First-principles data

tetragonal Hg8SeTe7 in P-42m, Sb-for-Te substitution (SbTe) (site 2 of 4), 1 in every 14 substituted; SCAN+rVV10; theoretical gap between the highest occupied and lowest unoccupied levels: 0.000 eV
cubic PdSbF6 in Fm-3m; DFT-PBEsol; average DOS within approximately ±0.2 eV of the Fermi level: 0.530 states/eV per atom; shear modulus (VRH average): 16.12 GPa; aggregate Young's modulus Y (VRH): 44.78 GPa; elastic constant C11: 118.2 GPa; elastic constant C12: 41.57 GPa; elastic constant C44: 8.22 GPa
orthorhombic CaLu2O4 in Cmcm; DFT-PBEsol (remark: doubtful); harmonic average of the effective mass of holes over crystal directions: 1.306 m0
VO2(R), (001)-oriented surface, 7.0 Å thick; MACE-MPA-0 (machine-learned potential); E_surf: 1.36 J m⁻²
B2 VRu; hybrid DFT (HSE06); V/N: 13.1 Å3/atom; vs measured: volume 13.50 Å³/atom (diffraction)
YAu4Zn3 in R-3m, Sc substituting for Y, 1 in 4; r²SCAN+SOC (remark: doubtful: it includes the strain energy of another functional's geometry); energy of substitution: 0.64 eV
tetragonal La2Pt4GeSi3 in P-4m2, neutral Pt-on-Si antisite (PtSi) (5-fold site), 30-atom simulation cell; hybrid DFT (HSE06); average DOS within approximately ±0.4 eV of the Fermi level: 0.366 states/eV per atom
triclinic Mg4Zn2CoNiF16 in P-1; DFT (r2SCAN); maximum local spin moment: 2.766 μ_B; mixing energy relative to Mg2ZnCoF8 and Mg2ZnNiF8 in the P-1 structure: 0.192 meV atom⁻¹
Heusler MnFe2Si, In-for-Fe substitution (InFe), doped with 6.25% indium; DFT-PBEsol; a: 5.584 angstrom; average of the 8 shortest interatomic distances from the doping site: 2.547 angstrom; volume change per atom: 3.543 %
rhombohedral Ca4Pt4SiGe3 in R3; DFT (LDA); average DOS within approximately ±0.4 eV of the Fermi level: 0.302 states/eV per atom
cubic ScZrIrAg in F-43m, (110)-oriented surface, 4.7 Å thick; DFT (r2SCAN); average DOS within approximately ±0.2 eV of the Fermi level: 0.944 states/eV per atom
Ti4InGa in C2/m; DFT-PBEsol (remark: without LO-TO splitting); highest-frequency Γ mode without LO–TO splitting: 284 cm^-1
monoclinic InGaAlN3 in Cc, Zn-for-In substitution (ZnIn), 1 in every 6 substituted; PET-OMat-S (machine-learned potential); energy of substitution: 0.51 eV
Sc5Ti3N8 in R-3m, neutral N vacancy (next to 3 Sc and 3 Ti), 32-atom cell, from the pure elements; hybrid DFT (HSE06) (remark: doubtful: it includes the strain energy of another functional's geometry); energy of formation: 3.61 eV
orthorhombic BaCu2Al3 in Cmcm, Au-for-Cu substitution (AuCu), 1 in every 8 substituted; r²SCAN+rVV10; average DOS within approximately ±0.4 eV of the Fermi level: 0.260 states/eV per atom
Ca2Pd4Ga3Sn in P-4m2, neutral Sn-on-Pd antisite (site 2 of 3), 30-atom cell, from the pure elements; GAM (remark: doubtful: it includes the strain energy of another functional's geometry); energy of formation: 1.52 eV
tetragonal ZrTa2Fe3 in P4/mmm; EAM (force field); lowest zone-center optical phonon frequency (negative if imaginary): 81.50 cm^-1
InGaF6 in P-31c, neutral In vacancy, 48-atom cell, from the pure elements; DFT (LDA) (remark: doubtful: it includes the strain energy of another functional's geometry); energy of formation: 13.63 eV
monoclinic Cd3ZnSeTe3 in Pm, neutral Cd-site vacancy (VCd) (next to 1 Se and 3 Te), 32 atoms per supercell, pure elements as reference; DFT (LDA) (remark: doubtful: it includes the strain energy of another functional's geometry); energy of formation: 2.48 eV
rhombohedral CsMnCl3 in R3m, In-for-Mn substitution (InMn) (site 2 of 3), 1 in every 6 substituted; DFT-PBEsol (remark: doubtful: the moment doesn't fit the electron count, so bands are partly filled on this k-mesh); total magnetic moment per cell: 5.78 μ_B; maximum local spin moment: 4.371 μ_B
monoclinic Mg3GeSi4N8 in C2; DFT (r2SCAN); a: 6.620 angstrom; b: 7.914 angstrom; lattice parameter c: 6.693 angstrom
trigonal Pb5CdS6 in P-3m1, (10-10)-oriented surface, 10.7 Å thick; HISS+SOC; theoretical direct gap Eg,dir: 1.319 eV
trigonal La3Bi2Te in P-3m1; MACE-MPA-0 (machine-learned potential) (remark: without LO-TO splitting); highest-frequency Γ mode without LO–TO splitting: 124 cm^-1
orthorhombic La3Ni2Ge2 in Immm, (010)-oriented surface, 8.6 Å thick; HISS; average DOS within approximately ±0.2 eV of the Fermi level: 0.369 states/eV per atom
orthorhombic MgRhIn2 in Cmcm, neutral In-site vacancy (VIn), 24 atoms per supercell, pure elements as reference; hybrid DFT (HSE06) (remark: doubtful: it includes the strain energy of another functional's geometry); energy of formation: 1.25 eV
triclinic BaPdI4O12 in P1, F-for-O substitution (FO) (site 4 of 12), doped with 8.33% fluorine; DFT-PBEsol; total magnetic moment per cell: 1 μ_B
Ge5Si4C in Cm; DFT-PBEsol; average DOS within approximately ±0.4 eV of the Fermi level: 0.098 states/eV per atom
orthorhombic CuFe2S3 in Pnma, (010)-oriented surface, 4.8 Å thick; PBEsol+DMFT (remark: doubtful: differences from other cells or methods may come from unequal k-meshes, smearings or other settings); largest screened d-shell local moment in the paramagnetic phase: 1.340 μ_B; largest instantaneous d-shell magnetic moment: 2.241 μ_B; effective mass enhancement: 2.485
monoclinic WTi3Mo2C6 in C2/m, neutral C-site vacancy (VC) (next to 1 Mo, 3 Ti and 2 W), 36-atom simulation cell; DFT (r2SCAN); average DOS within approximately ±0.4 eV of the Fermi level: 0.352 states/eV per atom
SnGe5 in P-3m1, neutral Sn vacancy, 36-atom cell, Ge-rich; PET-MAD-S 1.6 (machine-learned potential); energy of formation: 0.13 eV
MgLa2Co2 in P4/mbm, (101) surface, 8.7 Å film; hybrid DFT (HSE06); work function: 2.36 eV
monoclinic SrCaAg in C2/m, (110)-oriented surface, 12.1 Å thick; DFT (LDA) (remark: doubtful: it includes the strain energy of another functional's geometry); E_surf: 0.87 J m⁻²